DFT results

## CaGa2O2Se2 [P-3m1, no. 164]
r2SCAN+rVV10 results
atomic volume: 19 Å3/atom

## rock salt ScN [Fm-3m, no. 225]
HSE results
atomic volume: 11 Å3/atom
measured: volume = 11.46 Å³/atom (diffraction)